First-principles data

Task: estimate the DFT (r2SCAN) result for a P_S center (3-fold site) in Tl2Cu2ZrS4 [P-1] (on 1 of 12 sublattice sites).
Answer: lattice constant a 3.746 Å, lattice constant b 7.208 Å, lattice constant c 7.699 Å, mean distance from the doped site to its nearest neighbour 2.298 Å and change in volume per atom 0.083 %

Task: estimate the DFT (r2SCAN) result for Y3Se2 [P-3m1].
Answer: lattice constant a 3.917 Å and lattice constant c 9.989 Å

Task: estimate the DFT-PBEsol result for a Fe_Ni center in L12 Ni3Sn [Pm-3m] (on 1 of 24 sublattice sites).
Answer: lattice constant a 3.683 Å, mean distance from the doped site to its 12 nearest neighbours 2.608 Å and change in volume per atom 0.395 %

Q: What does DFT (r2SCAN) give for SrIr2In2 [I4/mmm]?
A: The lattice constant a is 4.500 Å and the lattice constant c is 11.10 Å.

Q: What does DFT (r2SCAN) give for HfTa2C2 [Immm]?
A: The lattice constant a is 3.212 Å, the lattice constant b is 4.336 Å, the lattice constant c is 9.825 Å, the density is 13.70 g/cm³, the mean distance to the nearest neighbour is 2.198 Å and the shortest distance between two atoms is 2.174 Å.

Task: estimate the DFT (r2SCAN) result for CaNiGa2 [Cmcm].
Answer: lattice constant a 4.004 Å, lattice constant b 10.35 Å, lattice constant c 6.935 Å, density 5.508 g/cm³, mean distance to the nearest neighbour 2.538 Å and shortest distance between two atoms 2.441 Å
In experiments on it, a = 4.058, b = 10.364, c = 6.959 Å (293 K, diffraction, on the paper's own axes).

Task: estimate the DFT (r2SCAN) result for a Si_Al center (site 1 of 3) in Ga3Al3P5Sb [P3m1] (on 1 of 9 sublattice sites).
Answer: lattice constant a 3.931 Å, lattice constant c 19.38 Å, mean distance from the doped site to its 4 nearest neighbours 2.412 Å and change in volume per atom -0.492 %

Task: estimate the DFT (r2SCAN) result for a Sn_P center (4-fold site) in Sr2Zn2P3 [P-1] (on 1 of 12 sublattice sites).
Answer: lattice constant a 4.160 Å, lattice constant b 8.297 Å, lattice constant c 9.770 Å, mean distance from the doped site to its 4 nearest neighbours 2.634 Å and change in volume per atom 2.733 %